Computed values

DFT (LDA) run on KMgBi (P4/nmm), at 8 GPa (remark: without LO-TO splitting) finished: highest-frequency Γ mode without LO–TO splitting = 301 cm⁻¹
hybrid DFT (HSE06) run on CdMg2SO2 (Cm) finished: hole effective mass (harmonic mean over directions) = 0.666 m0
HISS run on Tl4GeBi2S (I-42m) finished: average DOS within approximately ±0.2 eV of the Fermi level = 0.068 states/eV per atom
hybrid DFT (HSE06) run on ordered MnCd0.5Zn0.5O2 (I-42m), on the lattice of Mg2CdZnO4 finished: maximum spin magnetic moment on a single atom = 4.216 μB
rSCAN run on ordered AlAs0.5Sb0.5 (P-4m2), -2.4% biaxial strain in the (001) plane finished: E(ε) − E(0) = 10.19 meV/atom, mean in-plane stress σ∥ (positive = tensile) = -2.661 GPa
PET-OMAD-S (machine-learned potential) run on B19 MoRh (Pmma), +2.4% uniaxial strain along [010], other dimensions held finished: E(ε) − E(0) = 10.54 meV/atom, axial stress under uniaxial loading (tensile positive) = 10.14 GPa
r²SCAN+D3(BJ) run on HfPtS2Se2 (P-3m1) finished: lattice parameter along the a axis = 3.663 Å, c-axis lattice parameter = 11.52 Å, theoretical density = 7.392 g/cm3, average nearest-neighbor distance = 2.524 Å
r²SCAN+D3(BJ)-ATM+SOC run on ordered MgS0.2Se0.8 (R3m) finished: cell volume per atom = 25.2 Å3/atom
DFT (PBEsol) run on CuY2S3 (P-3m1) (remark: doubtful: the cell is unstable against strain in DFT) finished: second-order elastic constant C11 = 134.7 GPa, second-order elastic constant C12 = 83.02 GPa, second-order elastic constant C13 = 67.27 GPa, second-order elastic constant C33 = 136.0 GPa, second-order elastic constant C44 = -2.81 GPa
r²SCAN+D3(BJ) run on Sc3AlO6 (R-3) finished: conduction-band effective mass = 2.81 m0
DFT (r2SCAN) run on LaLuO3 (P-6m2) finished: conduction-band effective mass = 0.53 m0
DFT (PBEsol) run on Mg3V2O8 (Cmce), -0.5% biaxial strain in the (001) plane (remark: without LO-TO splitting) finished: highest-frequency Γ mode without LO–TO splitting = 915 cm⁻¹
hybrid DFT (HSE06) run on wurtzite ZnTe (P63mc) finished: computed smallest valence-to-conduction band gap at the same k-point = 2.253 eV; vs experiment: ZnTe (P63mc): band gap 2.3 eV (nanostructure, micro-photoluminescence of single nanowires at room temperature)
DFT (r2SCAN) run on ordered Sr0.25Ca0.75S (P4/mmm), -0.75% uniaxial strain along [110] finished: computed bandgap energy = 2.81 eV
DFT (r2SCAN) run on NaMg4PAs2 (P4/mmm) finished: conduction-band effective mass = 0.40 m0
HSE06+BSE run on RbCaH2F (P4/mmm) finished: binding energy Eb of the lowest-energy direct exciton = 0.876 eV, energy of the lowest optically active exciton = 3.378 eV, 589 nm refractive index with excitonic contributions included = 1.833
PBEsol+DMFT run on Zn2NiSi (P63/mmc) finished: largest persistent d-electron local moment in the paramagnet = 0.033 μB, largest instantaneous d-shell magnetic moment = 0.919 μB, quasiparticle mass renormalization = 1.065
hybrid DFT (HSE06) run on LaPbO2Cl (I4mm) finished: lattice parameter along the a axis = 4.046 Å, c-axis lattice parameter = 13.23 Å, theoretical density = 6.340 g/cm3, average nearest-neighbor distance = 2.527 Å
DFT (r2SCAN) run on LiBaGaBi2 (I-4m2) finished: cell volume per atom = 29.9 Å3/atom
r²SCAN0 run on ordered InP0.2As0.6Sb0.2 (R3m) finished: computed bandgap energy = 0.58 eV
HSEsol run on AgCuCdSiTe4 (I-4) finished: cell volume per atom = 28.8 Å3/atom
DFT (r2SCAN) run on Ga2InAsSb2 (Imm2), +4.5% uniaxial strain along [001], other dimensions held finished: E(ε) − E(0) = 14.70 meV/atom, axial stress under uniaxial loading (tensile positive) = 3.586 GPa
DFT (PBEsol) run on wurtzite BeTe (P63mc), +0.75% biaxial strain in the (11-20) plane finished: cell volume per atom = 22.3 Å3/atom
DFT (PBEsol) run on In5As2Sb3 (R-3m) finished: lattice parameter along the a axis = 4.093 Å, c-axis lattice parameter = 52.69 Å, theoretical density = 7.098 g/cm3, average nearest-neighbor distance = 2.899 Å